Calculated properties

Within DFT (PBEsol), ScAl3N4 (P-43m) is found to have a density of 3.323 g/cm³, a mean distance to the nearest neighbour of 1.933 Å, a lattice constant a of 4.497 Å and a mean distance from the Sc site to its 4 nearest neighbours of 2.044 Å. Within HSE06@PBE, ZnS (P6422) is found to have a computed band gap of 2.52 eV. In the lab, ZnS (β, F-43m) shows a band gap of 3.6 eV (0 K). Ti (Im-3m) (at 2 GPa) was studied in DFT (PBE), where its volume equals 16.8 Å³/atom. Measurements on Ti (Im-3m) at ambient pressure find a volume of 17.68 Å³/atom (298 K, diffraction). monoclinic InAl₂N₃ (Cc, monoclinic) ((010)-plane biaxial strain: -1.5%) was studied in PET-MAD-S 1.6 (machine-learned potential), where its volume equals 11.7 Å³/atom. monoclinic ordered Ge₀.₁₂₅Si₀.₈₇₅ (Cm, monoclinic) (initial structure: P1) was studied in SevenNet-0 (machine-learned potential), where its formation energy equals 0.00 eV/atom. tetragonal RbCuTe (P4/nmm, tetragonal) was studied in PET-OMAD-S (machine-learned potential) (remark: without LO-TO splitting), where its highest zone-center phonon equals 136 cm-1. Within DFT (PBE), monoclinic ordered Ge₂.₅Sn₀.₅N₄ (Pm, monoclinic) is found to have a bulk modulus of 143 GPa. CdCl2 (Pnnm) was studied in SCAN, where its volume equals 24.6 Å³/atom. Experiment gives CdCl2 (R-3m) a volume of 24.94 Å³/atom (diffraction). Within PET-OMAD-S+D3(BJ) (machine-learned potential), monoclinic ordered W₀.₅Mo₀.₅Se₁.₇₅Te₀.₂₅ (Pm, monoclinic) ((001)-plane biaxial strain: +1%) is found to have a volume of 19.6 Å³/atom. Within DFT (PBE), zinc-blende Si₀.₅Ge₀.₅ (F-43m, cubic) is found to have a volume of 22.1 Å³/atom. Within DFT (PBEsol), hexagonal VAl (P-6m2, hexagonal) (in the TiAl lattice) is found to have a density of states within about 0.2 eV of the Fermi level of 0.813 states/eV per atom and a mean Fermi velocity of 3.108 10⁵ m/s. Within DFT (PBEsol), tetragonal Mn₃Ru₃Sn₂ (P4mm, tetragonal) is found to have a computed band gap of 0.00 eV. tetragonal ordered Zr₀.₅Ti₀.₅CoBi (P-4m2, tetragonal) was studied in DFT-LDA, where its elastic Debye temperature equals 310.2 K. orthorhombic Ni₃Zn₃Ge₂ (Pmm2, orthorhombic) (applied [001]–[010] shear of +1.12%) was studied in r2SCAN+rVV10, where its computed band gap equals 0.00 eV. Within DFT (PBE), orthorhombic FeMnPtNi (Pmmm, orthorhombic) ((001)-plane biaxial strain: +2%) is found to have a magnetic moment of 0.00 μB/atom. Within r2SCAN+SOC, Pb2SnTiO6 (Fm-3m) is found to have a volume of 12.8 Å³/atom.